Calculated properties

[GGA-PBEsol] Cu2Cd2N (P4/mmm): mean atomic volume = 15.1 Å^3/atom
[PBE+D3(BJ)] ordered W0.5Mo0.5PCl (P-6m2): mean atomic volume = 16.8 Å^3/atom
[GGA-PBEsol] CuGaW2O8 (P2), +0.75% biaxial strain in the (100) plane: mean atomic volume = 10.8 Å^3/atom
[DFT-LDA] GeO2 (Fm-3m): mean atomic volume = 8.8 Å^3/atom [experimental value: GeO2 (P42/mnm): volume = 9.26 Å³/atom (diffraction)]